DFT results

| formula | symmetry | case | functional | remark | atomic volume [Å3/atom] | experimental value |
|---|---|---|---|---|---|---|
| NbMo2CrN2 (niobium molybdenum chromium nitride) | P4mm, no. 99 | biaxially strained by +3% in the (001) plane | PBEsol | - | 12 | - |
| Rh-Ni-Ga compound Rh3NiGa2 | P-3m1, no. 164 | ε_[1-100] = -2%, uniaxial | r2SCAN | - | 13 | - |
| Se2S | P21, no. 4 | at 4 GPa | PET-OMAD-S+D3(BJ) (machine-learned potential) | doubtful | 20 | - |
| Cu3Au-type Pt3Cr | - | biaxially strained by +1.5% in the (110) plane | PBEsol | - | 15 | unstrained Pt3Cr (Pm-3m): volume = 14.52 Å³/atom (diffraction) |
| RuCoNiSi6 (ruthenium cobalt nickel silicide) | Imm2, no. 44 | at 3 GPa | r2SCAN | - | 13 | - |
| Hf-Ru-Zn compound Hf3Ru4Zn | R-3m, no. 166 | - | HSE06 | - | 16 | - |
| lutetium bromide | P63/m, no. 176 | - | SevenNet-0+D3(BJ) (machine-learned potential) | - | 32 | - |
| Sc-Ta-Co compound Sc2TaCo | Imm2, no. 44 | biaxially strained by -1% in the (010) plane | PBEsol | - | 17 | - |
| GaHg2CuSe3S | Cm, no. 8 | ordered, space group Cm, 67% unlike pairs | PBEsol | - | 24 | - |
| Pt3CoW2Ti2Si8 | C2/m, no. 12 | at 4 GPa | PBEsol | - | 14 | - |
| ordered In2SSe1.5Te0.5 | Pm, no. 6 | at 4.5 GPa | rev-vdW-DF2 | - | 24 | - |
| CoNi3 | P-6m2 | +1.5% biaxial strain in the (0001) plane | r²SCAN+rVV10 | - | 11 | - |
| TiCoSi | Pnma | - | PBEsol | - | 13 | - |
| Ge3Sc2Se3Te3 | R3m, no. 160 | - | r²SCAN+rVV10 | - | 27 | - |
| Hf3TiSe8 | R-3m | - | r²SCAN+D3(BJ) | - | 25 | - |
| PdNi3 | C2/m | no spin | PBEsol | - | 11 | - |
| GdCoPb5 | P4/mmm | +2% biaxial strain in the (001) plane | HISS | - | 28 | - |
| Ta2Nb2Ir5 | Immm | - | HSE06 | - | 16 | - |
| Mo-Co compound Mo5Co | Cmmm, no. 65 | - | PBEsol | - | 15 | - |
| Mg2CdAs2O8 | P-1 | - | PBEsol | - | 13 | - |
| Hf3PtS8 | P-3m1 | - | vdW-DF2 | - | 24 | - |
| ordered SnS0.5Se0.5 | P4/mmm, no. 123 | - | PET-OMAD-S (machine-learned potential) | - | 25 | - |
| NaP3O4Br2 | Amm2, no. 38 | - | HSE06 | - | 15 | - |
| C2H8BrN | C2/m, no. 12 | - | PET-MAD-S 1.6+D3(BJ) (machine-learned potential) | - | 10 | - |
| ordered HgS0.2Se0.2Te0.6 | R3m, no. 160 | biaxially strained by -0.8% in the (0001) plane | PET-OMAD-S (machine-learned potential) | - | 31 | - |
| Ir2ZrSiGe | I4mm, no. 107 | ε_[001] = -3%, uniaxial | SOGGA11 | - | 16 | - |
| BiTiCaNaO6 | F-43m, no. 216 | - | r2SCAN | - | 13 | - |
| Cu2YGeP | I4mm, no. 107 | - | HSE06 | - | 16 | - |
| La-Hf-Sc compound La6HfSc2 | C2/m, no. 12 | - | PBEsol | - | 30 | - |
| Zr2HfPdSi4 (zirconium hafnium palladium silicide) | Pm, no. 6 | ε_[100] = +3.6%, uniaxial | PBEsol | - | 17 | - |
| GaK3H2F4 | C2/m, no. 12 | - | r²SCAN+rVV10 | - | 15 | - |
| VSc2AsO8 | Amm2, no. 38 | - | SevenNet-0 (machine-learned potential) | - | 13 | - |